Simulation summary

r2SCAN+rVV10 gives α-AgVO3 (C2/c) an atomic volume of 14 A^3/atom. Experiment gives it a volume of 14.08 Å³/atom (diffraction).
r²SCAN gives Ga$_2$ZnTi (P4/mmm, #123) an atomic volume of 15 A^3/atom.
r²SCAN predicts that Mn6Fe3Se10 (P2) has an atomic volume of 25 A^3/atom.
GGA-PBE predicts that Cs3GdCl6 (P-31c) has an atomic volume of 45 A^3/atom.
HSE06+D3 gives sodium bismuth sulfide (NaBiS$_2$) (R$\bar{3}$m, #166) an atomic volume of 22 A^3/atom.
r²SCAN gives double perovskite LuSr$_2$SbO$_6$ (P2$_1$/c, #14) an atomic volume of 14 A^3/atom.
r²SCAN gives CoHfBC (P4/nmm, #129) an atomic volume of 10 A^3/atom.
r²SCAN predicts that sodium bifluoride (NaHF$_2$) (I4/mcm, #140) has an atomic volume of 10 A^3/atom. Measurements on NaHF2 (R-3m) find a volume of 11.98 Å³/atom (diffraction).
GGA-PBE predicts that zirconium nitride chloride (ZrNCl) (Pmmn, #59) has an atomic volume of 23 A^3/atom. In experiments on ZrNCl (R-3m), the volume is 17.29 Å³/atom (diffraction).
r²SCAN gives CsCl-type indium antimonide an atomic volume of 27 A^3/atom. Experimentally, InSb (F-43m) has a volume of 33.85 Å³/atom (diffraction).
HSEsol predicts that In4IBr3 (Pmm2) has an atomic volume of 32 A^3/atom.
r²SCAN gives BaGe (Cmcm) an atomic volume of 33 A^3/atom. When BaGe (Cmcm) is measured, the volume is 32.45 Å³/atom (diffraction).
r²SCAN predicts that RbMnH3 (P63/mmc) has an atomic volume of 16 A^3/atom.
r2SCAN+rVV10 predicts that Cs4CoNiP4 (C2/m) has an atomic volume of 29 A^3/atom.
r2SCAN+rVV10 gives CaAg$_2$SiS$_4$ (I$\bar{4}$2m, #121) an atomic volume of 21 A^3/atom.
r²SCAN gives CBTS (BaCu$_2$SnS$_4$) (Ama2, #40) an atomic volume of 23 A^3/atom.